Calculations on the neutral oxygen vacancy (VO) (site 1 of 5) in LuScHfO5 (space group #36) (supercell size: 32 atoms) with HISS+SOC yield a calculated widest gap near the Fermi level of 4.204 eV and a calculated gap between filled and empty levels of 2.464 eV. In the lab, undoped Rb2Cu2TiS4 (P42/mcm) shows a band gap of 2.19 eV (optical absorption). Calculations on zinc substituting for copper (ZnCu) in Rb2Cu2TiS4 (space group #132) (sublattice concentration 1/8) with CAM-B3LYP (remark: doubtful) yield a calculated widest gap near the Fermi level of 2.236 eV. In the lab, undoped PbHfO3 (perovskite, Pbam) shows a band gap of 3.4 eV (optical measurement). Calculations on nitrogen substituting for oxygen (NO) (next to 3 Hf) in lead hafnate (PbHfO3) (space group #2) (sublattice concentration 1/18) with DFT-HSE06 (remark: doubtful: a missing or small moment may come from starting with too little spin, or none) yield a calculated widest gap near the Fermi level of 2.833 eV and a calculated gap between filled and empty levels of 0.000 eV. In experiments on SrHfO3 (cubic perovskite, Pm-3m), the band gap is 6.1 eV. Calculations on tetragonal SrHfO3 (space group I4/mcm) with DFT (LDA) yield a calculated widest gap near the Fermi level of 4.059 eV and a calculated gap between filled and empty levels of 4.059 eV. Calculations on chlorine substituting for bromine (ClBr) in PdSe6Br2 (space group #2) (sublattice concentration 1/6) with DD-r2SCANH yield a calculated widest gap near the Fermi level of 1.758 eV and a calculated gap between filled and empty levels of 1.758 eV. With DFT-PBEsol, we obtain for a neutral I vacancy in TiI2O7 (space group Cmc21) (40-atom cell) (remark: doubtful) a calculated widest gap near the Fermi level of 1.257 eV. Calculations on Sr5LuO12 (space group #1) (intermediate pair) with HISS yield a calculated widest gap near the Fermi level of 5.349 eV and a calculated gap between filled and empty levels of 5.349 eV. Experimentally, undoped AgInS2 (chalcopyrite, I-42d) has a band gap of 1.9 eV (298 K, low-temperature form). Calculations on gallium substituting for indium (GaIn) in chalcopyrite AIS (space group #122) (sublattice concentration 1/10) with r2SCAN50 yield a calculated widest gap near the Fermi level of 4.299 eV and a calculated gap between filled and empty levels of 4.299 eV. Calculations on neutral interstitial lithium (Li_i) in ordered Sn0.75Ge0.25O2 (space group #71) (supercell size: 24 atoms) with DFT-HSE06 yield a calculated widest gap near the Fermi level of 2.623 eV and a calculated gap between filled and empty levels of 0.000 eV. Calculations on Ga16As11SeSb4 (space group #1) with DFT-HSE06 yield a calculated widest gap near the Fermi level of 0.708 eV and a calculated gap between filled and empty levels of 0.000 eV. With DFT-PBEsol, we obtain for a sheet of NiO2 a calculated widest gap near the Fermi level of 1.289 eV and a calculated gap between filled and empty levels of 1.289 eV. Experimentally, undoped SiC (6H, P63mc) has a band gap of 3.0 eV (300 K). Calculations on germanium substituting for carbon (GeC) (site 1 of 3) in 6H-silicon carbide (Ge doping level: 4.17%) with DFT-r2SCAN yield a calculated widest gap near the Fermi level of 0.709 eV and a calculated gap between filled and empty levels of 0.709 eV.